Calculated properties

Ni3Si2 [Cmcm], (130) surface, no spin | DFT-r2SCAN | work function Φ 4.8 eV
Mo₂Nb₄C₅ [C2/m, monoclinic], (101̄) surface | DFT-r2SCAN | work function Φ 3.9 eV
Sc₃BaTe₆ [C2/m, monoclinic], (001) surface | DFT-r2SCAN | work function Φ 3.2 eV
SnIrMn [Cmcm, orthorhombic], (021) surface | DFT-r2SCAN | work function Φ 4.2 eV
Re₂VTa₂ [I4/mmm, tetragonal], (103) surface | DFT-r2SCAN | work function Φ 4.5 eV
InRh₂Sc [P4/mmm, tetragonal], (111) surface | DFT-r2SCAN | work function Φ 4.6 eV
IrTe₂ [P3̄m1, trigonal], (0001) surface | r²SCAN+rVV10 | work function Φ 5.2 eV [experiment: IrTe2 (P-3m1): work function = 5.3 eV (single crystal, (001) face, 298 K, photoemission secondary-electron edge)]
BaAu2Bi2 [I4/mmm], (213) surface | r²SCAN+rVV10 | work function Φ 3.5 eV